Simulation summary

Q: What does HSE12s give for BaSeF6 (C2)?
A: The calculated smallest direct gap is 5.980 eV and the median energy of the optical transitions is 10.66 eV.

Task: estimate the DFT-PBEsol result for cubic trimanganese silicide (Fm-3m) (remark: doubtful).
Answer: lattice constant a 5.566 Å, density 7.431 g/cm³, mean distance to the nearest neighbour 2.410 Å, shortest distance from Mn to its first shell of neighbours 2.410 Å and longest distance from Mn to its first shell of neighbours 2.410 Å
Experiment gives it a = 5.722 Å (cubic DO3 (ordered Fe3Al type), powder X-ray diffraction) and a density of 6.6 g/cm³ (cubic, theoretical density).

Q: What does DFT-PBEsol give for orthorhombic copper zinc silicon selenide (Pmn2$_1$)?
A: The onset of strong absorption (10 per μm) is 2.176 eV, the reflectance at 589 nm is 32.19 %, the refractive index at 589 nm is 3.575, the extinction coefficient at 589 nm is 0.401, the refractive index at 193 nm is 1.942 and the extinction coefficient at 193 nm is 2.139.

Q: What does DFT-PBEsol give for tetragonal Co$_2$AlCu (P4mm)?
A: The elastic constant C33 is 191.6 GPa, the elastic constant C44 is 147.5 GPa, the Poisson's ratio (Hill average) is 0.317, the longitudinal speed of sound in a polycrystal is 6.054 km/s, the transverse speed of sound in a polycrystal is 3.136 km/s and the elastic Debye temperature is 464.9 K.

Q: What does DFT (r2SCAN) give for monoclinic Ni$_6$CuAu (P2/m)?
A: The formation energy is 0.1 eV/atom.

Q: What does DFT-PBEsol give for rhombohedral Y$_2$RuCo$_3$ (R-3m)?
A: The magnetic moment is 0.4 μB/atom.

Q: What does DFT (r2SCAN) give for trigonal La$_2$Ag$_2$ZnCd (P-3m1)?
A: The density of states within about 0.4 eV of the Fermi level is 0.714 states/eV per atom.

Q: What does rev-vdW-DF2 give for trigonal VSn$_2$PtS$_8$ (P-3m1)?
A: The magnetic moment is 0.1 μB/atom.

Q: What does rev-vdW-DF2 give for trigonal IrTeBr (P3m1)?
A: The elastic constant C13 is 20.49 GPa, the elastic constant C33 is 25.13 GPa, the elastic constant C44 is 11.78 GPa and the Poisson's ratio (Hill average) is 0.273.

Q: What does PET-OMat-S (machine-learned potential) give for In2Hf3N4 (P-3m1)?
A: The bulk modulus is 135 GPa.

Task: estimate the DFT (r2SCAN) result for trigonal MgGeTeO$_6$ (P312) (cell parameters taken from CdGeTeO$_6$).
Answer: shear modulus (Hill average) 47.97 GPa, Young's modulus (Hill average) 119.9 GPa, elastic constant C11 254.4 GPa, elastic constant C12 92.65 GPa and elastic constant C13 10.12 GPa

Task: estimate the hybrid DFT (HSE06) result for body-centered cubic metallic silver (under an applied pressure of 2 GPa).
Answer: calculated band gap 0.0 eV
Experiment gives Ag (Fm-3m) at ambient pressure a band gap of 0 eV (a metal, no gap).